{"formula": "Mo₅RuRhAl", "sg": "Pmm2", "xc": "HSE06", "theoretical band gap [eV]": 0.0}
{"formula": "Cs₂KNaOI₂", "sg": "Immm", "case": "(001) plane strained biaxially by +1.2%", "xc": "B3LYP+SOC", "theoretical band gap [eV]": 3.1}
{"formula": "NbSi₂", "sg": "P2₁/m", "measured": "NbSi2 (P6222): band gap 0 eV (a metal, no gap)", "xc": "r2SCAN-L", "theoretical band gap [eV]": 0.0}
{"formula": "In₄P₃Sb", "sg": "I4̄2m", "xc": "PBEsol", "theoretical band gap [eV]": 0.2}